Calculated properties

At the r2SCAN+rVV10 level, Cs2WMn2As4 (P42/nnm, no. 134) shows a volume of 29.4 Å³/atom. At the G0W0 from r2SCAN level, strontium hydride chloride (SrHCl) (P4/nmm, no. 129) shows a least direct gap by G0W0 from r2SCAN of 6.41 eV and an excess of the least direct gap over the band gap by G0W0 from r2SCAN of 0.00 eV. At the r2SCAN+rVV10 level, Ba2RuO3I (P4/nmm, no. 129) shows a calculated band gap of 0.00 eV. At the PBE0 level, InOOH-type scandium oxide hydroxide shows a volume of 9.5 Å³/atom. At the DFT-PBE level, cubic Laves phase NbBe2 shows a net magnetic moment of 0.00 μB/atom. At the r2SCAN+rVV10 level, Tl2TeBr6 (P4/mnc, no. 128) shows a calculated least direct gap of 2.41 eV. In the lab, it shows an optical gap of 2.06 eV (optical). At the DFT (r2SCAN) level, Na2MnTeO6 (P21/c) shows a volume of 10.3 Å³/atom. According to DFT (r2SCAN), KIn2 (Imma, no. 74) has a net magnetic moment of 0.00 μB/atom. According to r2SCAN+U, SrCaMn2O6 (P21/m, no. 11) has a net magnetic moment of 0.00 μB/atom. According to DFT (r2SCAN), CrRh (P63/mmc, no. 194) has a formation energy of -0.06 eV/atom. According to DFT (r2SCAN), Cd4OF6 (P-43m, no. 215) has a volume of 14.8 Å³/atom. Measurements on Cd4OF6 (P42/nmc) find a volume of 13.82 Å³/atom (293 K, diffraction). At the hybrid DFT (HSE06) level, Cs2K2BeP2 (R-3m, no. 166) shows a calculated least direct gap of 2.25 eV. According to DFT-PBEsol, LiSi2BO6 (P1) has a volume of 10.7 Å³/atom. In the lab, LiSi2BO6 (P21) shows a volume of 11.12 Å³/atom (diffraction). According to r2SCAN+rVV10, (H3O)Cl·H2O (P21, no. 4) has a volume of 10.3 Å³/atom. Experiment gives H5ClO2 (P21/c) a volume of 9.90 Å³/atom (diffraction). According to DFT (r2SCAN), Mg3Pd4Pt2Cu3 (P-4m2, no. 115) (without spin polarization) has a formation energy of -0.50 eV/atom. According to r2SCAN+U, monoclinic FePO4 (P21/c) has a density of 3.01 g/cm³ and an energy above competing phases of 11 meV/atom. As measured, it has a density of 3.049 g/cm³ (γ, crystal structure). At the r2SCAN+U level, FeAlRh2O6 (P-6m2, no. 187) shows a volume of 10.3 Å³/atom. According to PBE+D3, C5H2N3Cl (P1) has a formation energy of 0.29 eV/atom. According to DFT (r2SCAN), Gd3Mg4Ag8 (Fm-3m, no. 225) has a largest atomic moment of 7.29 μB, a magnetisation of 0.28 T, a size of the spin polarisation at Fermi level of 4 % and a lead of parallel spins over the best other order of -35 meV per magnetic atom. According to r2SCAN+U+rVV10, potassium tetrachloromanganate(II) (K2MnCl4) (P21/m, no. 11) (remark: the magnetic order is undecided) has a net magnetic moment of 0.00 μB/atom. According to DFT-PBE, LiMn5Ge2 (R3m, no. 160) has a formation energy of -0.07 eV/atom. At the r2SCAN+U+rVV10 level, W2I3Br3 (P-62m) shows a density of 5.97 g/cm³. At the DFT (r2SCAN) level, RbPaS3 (Pnma, no. 62) shows a density of 4.59 g/cm³, an energy above competing phases of 36 meV/atom and a cohesive energy of 4.98 eV/atom. At the hybrid DFT (HSE06) level, CoTeBr (P3m1, no. 156) shows a calculated band gap of 1.61 eV. At the DFT (r2SCAN) level, Ra2SbSe (I41/amd, no. 141) shows a volume of 46.6 Å³/atom. At the hybrid DFT (HSE06) level, HgCdF4 (I41/amd, no. 141) shows a volume of 13.8 Å³/atom. At the DFT-PBE level, RhSn4 (R-3m, no. 166) shows a formation energy of -0.18 eV/atom. According to DFT-PBE, Zr3TaB6 (Amm2, no. 38) has a volume of 11.1 Å³/atom. According to DFT (r2SCAN), Li3SiB2C2 (P3m1, no. 156) has a formation energy of -0.31 eV/atom. At the hybrid DFT (HSE06) level, YMoSbO6 (P-421m, no. 113) shows a calculated least direct gap of 3.84 eV. At the DFT (r2SCAN) level, Heusler Co2MnSi (Fm-3m) shows a volume of 10.9 Å³/atom. In experiments on it, the volume is 11.09 Å³/atom (diffraction). At the DFT (r2SCAN) level, V2Be3Si (Cmcm, no. 63) shows a formation energy of -0.46 eV/atom.